Computed values

Ca2Ti3O8 [R-3m] / PBE0 (remark: without LO-TO splitting) / highest optical phonon frequency at Γ 693 cm⁻¹
Lu$_{3}$Pd$_{8}$Sb$_{4}$ [Fm$\bar{3}$m] / DFT-r2SCAN / modulus of rigidity (G) 31 GPa / E-modulus 87 GPa
TiV$_{2}$O$_{4}$ [Pnma] / r²SCAN+U / mean atomic volume 11 Å³/atom
SrGd$_{2}$O$_{4}$ [Pnma] / HSE06 with spin-orbit coupling where it matters (remark: without spin-orbit coupling) / m$_{e}$* 0.86 mₑ
Bi$_{2}$AsS$_{2}$ [C2/m] / Boltzmann equation in r²SCAN+rVV10 / coherence fraction κ$_{C}$/(κ$_{P}$ + κ$_{C}$) at 300 K from r2SCAN BTE calculations 5.60 % / r2SCAN Boltzmann-transport lattice thermal conductivity anisotropy (highest/lowest direction) at 300 K 2.96 / worst-direction phonon thermal conductivity k$_{ph}$ at 300 K (Boltzmann transport, r2SCAN) 1.18 W m-1 K-1 / average relative linewidth ⟨Γ/ω⟩ at 300 K from the r2SCAN phonon Boltzmann equation 3.15 % / r2SCAN BTE lattice thermal conductivity at 300 K, averaged over x, y and z 2.01 W m-1 K-1
As$_{3}$Se$_{2}$ [R$\bar{3}$m] / r²SCAN, with independent particles / k (film, λ = 193 nm) 1.97 / film n at 193 nm 0.79
Pb4La4Ti7O24 [P-3] / r²SCANh / net magnetic moment μ 0.0 μB per atom
ZnAl$_{2}$SnN$_{4}$ [Pc] / DFT-r2SCAN / calculated band gap 2.4 eV
CaMgAu$_{4}$ [F$\bar{4}$3m] / DFT-r2SCAN / ΔH$_{f}$ -0.5 eV atom⁻¹
rock-salt CdTe [Fm-3m], (221) surface / r²SCAN+rVV10 (remark: perhaps lowered by a distortion) / surface energy γ 0.5 J/m2
In$_{3}$GaS$_{4}$ [Pm] / r²SCAN+rVV10 / ρ$_{calc}$ 4.92 g/cm³ / E$_{hull}$ (compound itself excluded from the hull) 29 meV atom⁻¹ / cohesive energy of the solid 3.60 eV atom⁻¹
Cu$_{5}$V$_{2}$O$_{10}$ [P2$_{1}$/c] / r²SCAN+U / modulus of rigidity (G) 38 GPa / E-modulus 91 GPa
TiTa$_{3}$ [R3m] / DFT-r2SCAN / ΔH$_{f}$ 0.0 eV atom⁻¹
LiZnGe [F$\bar{4}$3m], (210) face, same orientation, cut at a different position / DFT-PBEsol / surface energy γ 0.8 J/m2
SrSmFeO4 [Aem2] / r²SCAN+U / ρ$_{calc}$ 6.43 g/cm³ / E$_{hull}$ (compound itself excluded from the hull) 23 meV atom⁻¹
TaSi2 [Fddd] / DFT-r2SCAN / net magnetic moment μ 0.0 μB per atom
NiTeO$_{3}$ [Pnma] / r²SCAN+U / modulus of rigidity (G) 66 GPa / E-modulus 166 GPa
chalcopyrite LiGaTe$_{2}$ [I$\bar{4}$2d] / r²SCAN+rVV10 / net magnetic moment μ 0.0 μB per atom
AuScO$_{2}$ [R$\bar{3}$m] / DFT-r2SCAN / mean atomic volume 14 Å³/atom
WFe$_{2}$B$_{2}$ [Cmmm] / DFT-r2SCAN (remark: the magnetic order is undecided) / net magnetic moment μ 0.7 μB per atom
PrNi2Si2 [I4/mmm] / DFT-r2SCAN / mean atomic volume 16 Å³/atom [lab value: volume 15.72 Å³/atom (diffraction)]
HfTaPS [Imm2] / r²SCAN, harmonic / lowest zone-centre optical mode frequency calculated with r2SCAN (negative if imaginary) 125 cm⁻¹ / r2SCAN wavenumber of the highest optical mode at Γ excluding the non-analytical term 400 cm⁻¹ / lowest cell-doubling phonon frequency (r2SCAN, negative if imaginary) 66 cm⁻¹ / r2SCAN most negative phonon frequency (0 if no imaginary modes) 0 cm⁻¹ / r²SCAN maximum phonon frequency ω$_{max}$ 406 cm⁻¹ / avg. phonon freq. (DFT, r2SCAN) 242 cm⁻¹
Cu$_{2}$InGaO$_{4}$ [P$\bar{3}$m1], (10$\bar{1}$0) face / r²SCAN+rVV10 / surface energy γ 0.9 J/m2
Li$_{13}$I$_{17}$ [C2] / r²SCAN+D4 / lowest Γ-point optical vibrational wavenumber 12 cm⁻¹ / ω$_{max}$(Γ) with LO–TO splitting 286 cm⁻¹ / smallest principal static dielectric constant 15.16